Simulation summary

Q: What does LDA give for BaGa2Ge2O8 (space group P21/c)?
A: The high-frequency dielectric constant is 3.11.

Task: estimate the PBE0 result for LiGdF4 (space group I41/a).
Answer: high-frequency dielectric constant 2.22

Q: What does PBE give for rutile TiO2 (space group P42/mnm)?
A: The high-frequency dielectric constant is 7.85.
Measurements on TiO2 (P42/mnm) find an electronic permittivity of 7.37 (rutile, weighted mean over directions).

Task: estimate the r2SCAN0 result for NaBrO3 (space group P213).
Answer: high-frequency dielectric constant 2.49

Q: What does HSE06 give for PbF2 (space group Fm-3m)?
A: The high-frequency dielectric constant is 3.02.
When PbF2 (Fm-3m) is measured, the electronic permittivity is 2.9 (fluorite, approximate value).

Q: What does PBE0 give for alpha-LiIO3?
A: The high-frequency dielectric constant is 3.16.
When it is measured, the electronic permittivity is 3.61 (in the basal plane, measured optical dielectric tensor).

Q: What does r2SCAN+D3 give for ceria (CeO2)?
A: The high-frequency dielectric constant is 6.91.
In the lab, CeO2 (Fm-3m) shows an electronic permittivity of 5.31 (single crystal, transmissivity and reflectivity).

Task: estimate the PBE result for PbHfO3 (space group Pbam).
Answer: high-frequency dielectric constant 6.00

Q: What does HSE06 give for FeBr2 (space group P-3m1) (geometry from r2SCAN+U with rVV10 dispersion) (remark: on the structure from r²SCAN+U+rVV10)?
A: The high-frequency dielectric constant is 3.93.

Q: What does HSE06+D3 give for Mg4Nb2O9 (space group P-3c1)?
A: The high-frequency dielectric constant is 3.64.

Q: What does PBE+D3 give for ferroelectric LiNbO3 (space group R3c)?
A: The high-frequency dielectric constant is 5.34.
When it is measured, the electronic permittivity is 4.5 (single crystal, at 1060 nm, square of refractive index at 1.06 um).

Task: estimate the r2SCAN result for fluorite-type BaF2.
Answer: high-frequency dielectric constant 2.27
When it is measured, the electronic permittivity is 2.15.

Q: What does PBEsol give for KTaO3 (space group Pm-3m) (on the r2SCAN structure) (remark: on the structure from r²SCAN)?
A: The high-frequency dielectric constant is 5.47.
When it is measured, the electronic permittivity is 4.592.

Q: What does PBE0 give for 2H-GaS?
A: The high-frequency dielectric constant is 4.89.
In the lab, GaS (P63/mmc) shows an electronic permittivity of 6.7 (hexagonal, in the basal plane).

Q: What does r2SCAN give for CsCl-type CsI (after r2SCAN+rVV10 structural relaxation)?
A: The high-frequency dielectric constant is 3.20.
In experiments on it, the electronic permittivity is 3 (table mostly at 300 K).

Q: What does r2SCANh give for ZnGa2O4 spinel?
A: The high-frequency dielectric constant is 3.67.
When it is measured, the electronic permittivity is 3.78 (single crystal, infrared ellipsometry).

Q: What does r2SCAN give for rock-salt SrSe (space group Fm-3m) (after r2SCAN+rVV10 structural relaxation)?
A: The high-frequency dielectric constant is 4.72.
As measured, it has an electronic permittivity of 4.8 (rock-salt).

Task: estimate the HSEsol result for Sr(N3)2 (space group Fddd).
Answer: high-frequency dielectric constant 2.85

Q: What does LDA give for cristobalite-type BPO4 (space group I-4)?
A: The high-frequency dielectric constant is 2.66.
Experiment gives it an electronic permittivity of 2.7 (tetragonal I-4, single crystal, in the basal plane, 300 K, FTIR reflectivity).

Q: What does PBE give for LiZnPO4 (space group Cc)?
A: The high-frequency dielectric constant is 2.67.

Task: estimate the revPBE result for scheelite-type PbWO4 (space group I41/a).
Answer: high-frequency dielectric constant 4.55
Experimentally, it has an electronic permittivity of 4.3 (single crystal, in the basal plane, 293 K, infrared reflectivity oscillator fit).

Task: estimate the HSE06 result for B1 SrO.
Answer: high-frequency dielectric constant 3.36
In experiments on it, the electronic permittivity is 3.46.

Q: What does BLYP give for B3 BeTe?
A: The high-frequency dielectric constant is 7.06.
Measurements on BeTe (F-43m) find an electronic permittivity of 6.9.

Task: estimate the PBEsol result for Cr2O3 (space group R-3c).
Answer: high-frequency dielectric constant 11.6
As measured, Cr2O3 (R-3c) has an electronic permittivity of 6.5 (from n squared).

Task: estimate the HSE06 result for green phase BaSm2CuO5 (after r2SCAN+rVV10 structural relaxation) (remark: on the structure from r²SCAN+rVV10).
Answer: high-frequency dielectric constant 4.33

Task: estimate the PBEsol result for LiI (space group Fm-3m).
Answer: high-frequency dielectric constant 4.34
When it is measured, the electronic permittivity is 3.8.

Q: What does B3LYP give for rock-salt BaO (space group Fm-3m)?
A: The high-frequency dielectric constant is 3.60.
In experiments on it, the electronic permittivity is 4 (298 K).

Q: What does r2SCAN give for olivine-type BeAl2O4 (r2SCAN-D4 optimized structure)?
A: The high-frequency dielectric constant is 2.98.

Q: What does r2SCAN give for beta-SiC?
A: The high-frequency dielectric constant is 6.49.
Experiment gives SiC (F-43m) an electronic permittivity of 6.5 (3C).

Task: estimate the LDA result for BiTeI (space group P3m1).
Answer: high-frequency dielectric constant 14.4
When BiTeI (P3m1) is measured, the electronic permittivity is 19 (in the basal plane).

Task: estimate the r2SCAN result for 6H-Ba3ZnSb2O9.
Answer: high-frequency dielectric constant 3.96

Task: estimate the r2SCANh result for scheelite-type NaIO4 (space group I41/a).
Answer: high-frequency dielectric constant 2.85